DFT results

Calculations on Cu4Zn2Si2Se7S (Pm) with HSE06 yield a mean atomic volume of 21 Å³/atom. Calculations on La2YC3O9F3 (Amm2) with r2SCAN yield a mean atomic volume of 12 Å³/atom. With PBEsol, we obtain for pyrite-type GeN2 (Pa-3) (+0.5% (001) biaxial strain) a mean atomic volume of 9 Å³/atom. In the lab, WSi2 (I4/mmm) shows a volume of 13.48 Å³/atom (diffraction). Calculations on hexagonal WSi2 (P6222) with HSE06 yield a mean atomic volume of 13 Å³/atom.